fluorite-type AuGa<sub>2</sub> by LDA → mean density of states in a window of roughly ±0.2 eV centred on E<sub>F</sub> 0.301 states/eV per atom, ⟨v<sub>F</sub>⟩ 11.54 10⁵ m/s
orthorhombic Si<sub>5</sub>C<sub>4</sub>Ge (Imm2) by PET-OMat-S (machine-learned potential) → enthalpy of formation 0.0 eV atom⁻¹
hexagonal W<sub>3</sub>MoSe<sub>8</sub> (P-6m2), -1% biaxial strain in the (0001) plane by PBE+D3(BJ) → (0001) out-of-plane strain 0.406 %
CrFeO3 (R3c), +2% biaxial strain in the (0001) plane by PBE → net spin moment 0.0 μ_B/atom
orthorhombic magnesium silicon nitride, +2.4% biaxial strain in the (010) plane, other dimensions held by PBEsol → lowest zone-centre optic mode frequency (negative when imaginary) 207.8 cm-1, one-third of the trace of the high-frequency dielectric tensor 4.497
tetragonal SRO (I4/mcm), -1.2% uniaxial strain along [100] by SevenNet-0 (machine-learned potential) → volume per atom 12 Å3/atom; vs measured: unstrained SrRuO3 (Pnma): volume = 12.08 Å³/atom (diffraction)
NaLiBa2P2 (P-62m) by PET-OMat-S (machine-learned potential) → volume per atom 28 Å3/atom
gamma-CuI (F-43m), +1% biaxial strain in the (111) plane by PBE → hole effective mass (harmonic mean over directions) 0.436 m_e, E<sub>strain</sub> 1.216 meV atom⁻¹, mean biaxial stress (tension positive) 0.705 GPa; vs measured: unstrained CuI (F-43m): hole mass = 1.4 m_e (from emission band temperature shift, exciton-electron collision emission)
monoclinic Hf<sub>4</sub>PtSi<sub>3</sub> (Pm), +4.5% biaxial strain in the (001) plane by LDA → mean density of states in a window of roughly ±0.2 eV centred on E<sub>F</sub> 0.625 states/eV per atom
4H-germanium (P6<sub>3</sub>/mmc), -4.5% biaxial strain in the (0001) plane by Tersoff (force field) → E<sub>strain</sub> 57.06 meV atom⁻¹, mean biaxial stress (tension positive) -9.524 GPa
trigonal NbPt<sub>2</sub>Se<sub>6</sub> (P-3m1) by rev-vdW-DF2 → mean density of states in a window of roughly ±0.2 eV centred on E<sub>F</sub> 0.372 states/eV per atom
TiSi3O8 (R-3m) by PBEsol → lattice parameter a 5.381 Å, unit-cell parameter c 53.89 Å, density 1.918 g cm⁻³, mean nearest-neighbour distance 1.630 Å, minimum first-shell coordination distance d<sub>min</sub> of Si 1.607 Å, longest Si–X distance (X = first-shell neighbor) 1.633 Å
CuGaF4 (R-3m) by LDA → computed electronic band gap 0.0 eV
SiGe (R-3m), +1% uniaxial strain along [0001] by GFN1-xTB (tight binding) (remark: doubtful: the gap is so narrow that the bands may be crossed or inverted) → computed electronic band gap 0.1 eV; vs measured: Si0.5Ge0.5 (alloy, amorphous): optical gap = 1.45 eV (film, hydrogenated a-Si,Ge:H, about 50 at.% Ge, glow discharge, Tauc plot)
B2 VMn by TPSS (remark: doubtful) → mean density of states in a window of roughly ±0.2 eV centred on E<sub>F</sub> 0.315 states/eV per atom
orthorhombic Nb<sub>3</sub>HfO<sub>8</sub> (Immm) by MACE-MPA-0 (machine-learned potential) → G<sub>Hill</sub> 79.12 GPa, Young's modulus E in the Hill approximation 212.1 GPa, max. Γ phonon freq. (computed cell) 671.2 cm-1, configurational energy (Cmmm ordering taken as zero) -7.187 meV atom⁻¹, Poisson's ratio (Voigt–Reuss–Hill average) 0.341, longitudinal sound velocity v<sub>l</sub> (polycrystalline) 7.085 km s⁻¹
triclinic Sb<sub>4</sub>SeTe<sub>5</sub> (P1) by HSE06@PBE → computed electronic band gap 0.3 eV
trigonal MnVAsSb (P3m1) by WC → mean density of states in a window of roughly ±0.2 eV centred on E<sub>F</sub> 0.763 states/eV per atom, ⟨v<sub>F</sub>⟩ 2.142 10⁵ m/s, spin polarization near the Fermi level -11.49 %, largest local spin magnetic moment μ<sub>spin</sub> 2.608 μB
tetragonal ScInN<sub>2</sub> (P4/mmm), +1.12% shear strain between [100] and [001] by PBEsol → computed electronic band gap 0.6 eV
hexagonal WO3 (P6/mmm) by PBE → volume per atom 15 Å3/atom; vs measured: volume = 14.99 Å³/atom (diffraction)
rutile titanium dioxide (P4<sub>2</sub>/mnm) by PBE → Debye temperature Θ<sub>D</sub> from the average sound velocity 772.9 K; vs measured: Debye temperature = 780.1 K (rutile, 298 K, from elastic constants, Hill average of single-crystal elastic constants, ultrasonic pulse)
tetragonal Pb<sub>2</sub>AlSbO<sub>6</sub> (P4/mmm) by PBEsol → volume per atom 12 Å3/atom
orthorhombic Cd2O8SSe (Amm2) by PBE+D3(BJ) → hole effective mass (harmonic mean over directions) 1.716 m_e
monoclinic Fe<sub>2</sub>Co<sub>3</sub>Ni (Cm) by PBE → minimum first-shell coordination distance d<sub>min</sub> of Ni 2.443 Å, longest Ni–X distance (X = first-shell neighbor) 2.825 Å